r2SCAN+rVV10 gives the (010) surface of La2CdSe4 (space group P2/c) a surface energy of 0.22 J/m².
r²SCAN gives trigonal RbAlP2O6F2 (space group P-3m1, #164) a net magnetic moment of 0.00 μB per atom.
r²SCAN gives orthorhombic Ni2Cu5Zn4 (space group Immm, #71) a net magnetic moment of 0.00 μB per atom.
r²SCAN gives the rhombohedral AcThN2(0001) surface (space group R-3m, #166) a work function of 2.90 eV.
r²SCAN gives cubic LaRh3B (space group Pm-3m, #221) (remark: the magnetic order is undecided) a net magnetic moment of 0.11 μB per atom.
r2SCAN+rVV10 gives tetragonal Ca2MgH2O2 (space group I4/mmm, #139) a calculated band gap of 3.11 eV.
GGA-PBE predicts that the cubic LuNi4Sn(100) surface (space group F-43m, #216) (without spin polarization) has a work function of 3.55 eV.
GGA-PBEsol predicts that the −2%-strained heterostructure on GaN with the barrier sequence (AlN)_10(GaN)_2, a top contact of TiN and In incorporated in channel plane 4 (remark: planes in order from the GaN) has a sheet density of 21.7 10¹²/cm², a mean barrier height of 1.87 eV, a least buckling of a nitride plane of 0.59 Å, a depth of the electron gas of 7.85 Å and a subband splitting of 1.14 eV.
r2SCAN+rVV10 gives orthorhombic PbSnF8 (space group Cmmm, #65) a density of 5.93 g/cm³, an energy above competing phases of 14 meV/atom and a cohesive energy of 3.74 eV/atom.
GGA-PBEsol gives InAs grown cation-first on AlGa3Sb4 that is strained by −1% a size of the barrier's strain of 0.406 %.
r2SCAN+rVV10 gives tetragonal TbZrSb (space group I4/mmm, #139) a volume of 25.2 Å³ per atom.
r2SCAN+rVV10 predicts that ThCu2Si2 (space group I4/mmm) has a net magnetic moment of 0.00 μB per atom.
r²SCAN predicts that tetragonal ZrCuGe2 (space group P4/nmm, #129) has an energy above competing phases of -15 meV/atom and a states at Fermi level of 0.40 per eV per atom.
Our DFT code (PBEsol) gives HfO2: monoclinic HfO2 with 1 C and 2 F added, structure df022f an energy from the start of -0.67 eV.
r2SCAN+rVV10 predicts that cubic LiTl2CoCl6 (space group Fm-3m, #225) has a density of 5.17 g/cm³, an energy above competing phases of 42 meV/atom and a cohesive energy of 3.20 eV/atom.
GGA-PBE gives cubic Ba2PdPt (space group Fm-3m, #225) a formation energy of -0.60 eV per atom.
HSE06, with the vacuum from r2SCAN+rVV10 predicts that the monoclinic HgTi(AsO4)2(10-1) surface (space group C2/m, #12) has an ionisation energy by HSE06 of 9.52 eV and an electron affinity by HSE06 of 5.48 eV.
r²SCAN gives orthorhombic PbAl2S4 (space group Cccm, #66) a volume of 23.4 Å³ per atom.
GGA-PBE predicts that the (110) surface of B2 YIr (space group Pm-3m) has a work function of 3.75 eV.
Our DFT code (r2SCAN) predicts that AlSb with an AlAs content of 12% and germanium doping of 10^19.3 cm⁻³, for a growth temperature of 800 °C and an anion share of 0 has a log10 of the holes per cm³ of 19.30, a log10 of the solubility per cm³ of 20.18 and a supersaturation of -0.408 eV.
HSE gives orthorhombic RbLiO (space group Pnma, #62) a calculated least direct gap of 3.91 eV.
r2SCAN+rVV10 predicts that orthorhombic NaIO3 (space group Pnma, #62) has a formation energy of -1.01 eV per atom. In experiments on it, the formation enthalpy is -481.8 kJ/mol (298.15 K, National Bureau of Standards evaluation of thermochemical measurements).
r²SCAN gives Mg10Pd9Au2 (space group I4/mmm) a volume of 15.9 Å³ per atom.
VASP (PBEsol with hybrid band edges) predicts that 900 °C-grown Ge with 10^20/cm³ B doping and 10^18.8/cm³ P co-doping has a log10 of the holes per cm³ of 19.97, a log10 of the solubility per cm³ of 17.64 and a supersaturation of 0.507 eV.
r2SCAN+rVV10 predicts that the (110) surface of RaBeSe2 (space group P21/c) has a surface energy of 0.51 J/m².
DD-r2SCANH with spin-orbit coupling predicts that triclinic TaNbO2N2 (space group P-1, #2) has an excess of the least direct gap over the band gap by DD-r2SCANH of 0.21 eV.
GGA-PBE gives the orthorhombic KLa5In2N2(001) surface (space group Pmma, #51) a work function of 2.04 eV.
r²SCAN gives the hydrogen interstitial in orthorhombic Y2NiGa (space group Amm2, #38) a binding energy of one added H atom of 0.85 eV, a volume that one added H atom takes up of 2.9 Å³ and a change of the cell's net moment with one H atom added of 0.00 μB.
r²SCAN gives Pr3Cu4Ge4 (space group Immm) a density of 7.67 g/cm³, an energy above competing phases of 30 meV/atom and a states at Fermi level of 0.23 per eV per atom.
r²SCAN predicts that trigonal CaThCu2Si2 (space group P-3m1, #164) has a formation energy of -0.60 eV per atom.
r2SCAN+rVV10 gives orthorhombic Li2PbZnO4 (space group Pmn2_1, #31) a formation energy of -1.61 eV per atom.
r²SCAN gives tetragonal LaCu2Si2 (space group I4/mmm, #139) a net magnetic moment of 0.00 μB per atom.